Computed values

Q: What does r²SCAN give for wurtzite cadmium monosulfide (+1.5% uniaxial strain along [1-100], other dimensions held)?
A: The energy relative to the unstrained cell is 1.146 meV/atom and the uniaxial stress, positive in tension is 1.260 GPa.

Task: estimate the r²SCAN result for TaAgGa2 in P4/mmm (remark: without LO-TO splitting).
Answer: top optical phonon 208 cm⁻¹

Task: estimate the HSE result for CaPdAl6 in P4/mmm (remark: without LO-TO splitting).
Answer: top optical phonon 408 cm⁻¹

Q: What does WC give for MgHfN2 in I41/amd?
A: The lowest optical phonon at the zone centre (negative if imaginary) is 130.1 cm⁻¹.

Q: What does DD-RSH-CAM give for ordered CaS0.25Se0.75 in Cmmm (-3.6% biaxial strain in the (001) plane, other dimensions held)?
A: The computed band gap is 3.33 eV.

Q: What does SCAN+rVV10 give for FeCo2Ga in Fm-3m (+0.75% uniaxial strain along [111])?
A: The volume is 11.2 Å³ per atom.
Measurements on unstrained FeCo2Ga (Fm-3m) find a volume of 11.80 Å³/atom (diffraction).

Q: What does HISS give for ditantalum carbide (Ta2C) in P-31m?
A: The density of states within about 0.4 eV of the Fermi level is 0.268 states/eV per atom.

Q: What does r²SCAN give for kesterite Ag2ZnSnTe4 (+0.75% biaxial strain in the (001) plane) (remark: without LO-TO splitting)?
A: The top optical phonon is 178 cm⁻¹.

Q: What does DFT-LDA give for Cu5Si in P-62m?
A: The density of states within about 0.2 eV of the Fermi level is 0.312 states/eV per atom.

Q: What does r²SCAN give for BaZrAsPO8 in Cm (-2.4% biaxial strain in the (001) plane)?
A: The energy relative to the unstrained cell is 6.948 meV/atom and the mean in-plane stress, positive in tension is -3.034 GPa.

Task: estimate the GAM result for Sc4PdNi2Cu in R-3m (+0.5% biaxial strain in the (10-10) plane).
Answer: volume 17.6 Å³ per atom

Q: What does r²SCAN give for spinel cadmium indium oxide (+0.5% uniaxial strain along [001])?
A: The energy relative to the unstrained cell is 0.094 meV/atom and the uniaxial stress, positive in tension is 0.435 GPa.

Q: What does r2SCAN+D3(BJ) give for CoAsO4 in C2/m (+2.4% biaxial strain in the (100) plane)?
A: The longest distance from As to its first shell of neighbours is 1.914 Å and the strain normal to the (100) plane is -1.534 %.

Q: What does PET-OMAD-S (machine-learned potential) give for Hg2Zn3S3Te2 in R3m?
A: The elastic constant C44 is 17.23 GPa, the Poisson's ratio (Hill average) is 0.342, the longitudinal speed of sound in a polycrystal is 3.552 km/s, the transverse speed of sound in a polycrystal is 1.742 km/s and the elastic Debye temperature is 199.5 K.

Task: estimate the r2SCAN+rVV10 result for CrGa2S4 in P-3m1 (-0.75% biaxial strain in the (0001) plane).
Answer: density of states within about 0.2 eV of the Fermi level 0.514 states/eV per atom, spin polarisation near the Fermi level 77.12 %, largest spin moment on one atom 3.483 μB, energy relative to the unstrained cell 0.918 meV/atom and mean in-plane stress, positive in tension -0.989 GPa

Task: estimate the r2SCAN+D4 result for Cs3KAu2As2 in Pm.
Answer: mean electron mass 0.43 electron masses

Task: estimate the HSE06+BSE result for SrTiF6 in R-3m (-0.75% biaxial strain in the (0001) plane).
Answer: binding energy of the lowest direct exciton 2.876 eV, energy of the lowest bright exciton 4.504 eV and refractive index at 589 nm with excitons 1.667

Q: What does AFQMC give for Ba2SeS2 in C2/m?
A: The cohesive energy is 4.348 eV/atom.

Task: estimate the r2SCAN+SOC result for NiAu2CuSn2 in Immm (+2.25% uniaxial strain along [001]).
Answer: density of states within about 0.2 eV of the Fermi level 0.402 states/eV per atom

Task: estimate the GGA-PBEsol result for LaAuZnAl2 in I-4m2.
Answer: bulk modulus 90 GPa

Q: What does PET-OMAD-S+D3(BJ) (machine-learned potential) give for TiSn2S3Se3 in P3m1?
A: The lowest optical phonon at the zone centre (negative if imaginary) is 28.77 cm⁻¹.

Q: What does rSCAN give for gold (Au) in Fm-3m?
A: The volume is 17.6 Å³ per atom.
In the lab, it shows a volume of 16.88 Å³/atom (293 K, diffraction).

Task: estimate the r²SCAN result for RbCu3OSe in P3m1.
Answer: hole mass (harmonic mean over directions) 0.760 m_e

Q: What does r²SCAN give for VZn3 in P63/mmc?
A: The volume is 13.8 Å³ per atom.
In experiments on VZn3 (Pm-3m), the volume is 14.24 Å³/atom (diffraction).

Task: estimate the HSE result for Cs2ZnCl4F in P4/mmm.
Answer: energy of formation -1.56 eV per atom

Q: What does HSE give for NaLaYAg in P4mm (remark: doubtful)?
A: The mean Fermi velocity is 2.759 10⁵ m/s.

Task: estimate the r²SCAN result for Cu5Ge in R32.
Answer: resistivity from phonons at 300 K (in the basal plane) 9.454 μΩ cm, resistivity from phonons at 300 K (along c) 8.512 μΩ cm, electron-phonon coupling constant λ 0.324 and electrons' mean free path at 300 K 12.79 nm

Q: What does r2SCAN+rVV10 give for Ga3Al4P6Sb in R3m?
A: The energy of formation is -0.55 eV per atom.

Task: estimate the HSE result for Sc2CrN3 in I4/mmm (remark: not the ground state).
Answer: volume 10.5 Å³ per atom

Task: estimate the DFT-LDA result for GaAl3N2P2 in Pm (+1.5% uniaxial strain along [001]).
Answer: volume 14.7 Å³ per atom

Q: What does HSEsol give for Hf5Zn in P4/mmm?
A: The volume is 20.8 Å³ per atom.

Task: estimate the r²SCAN result for MgTi5Al2 in Cmmm.
Answer: energy of formation -0.18 eV per atom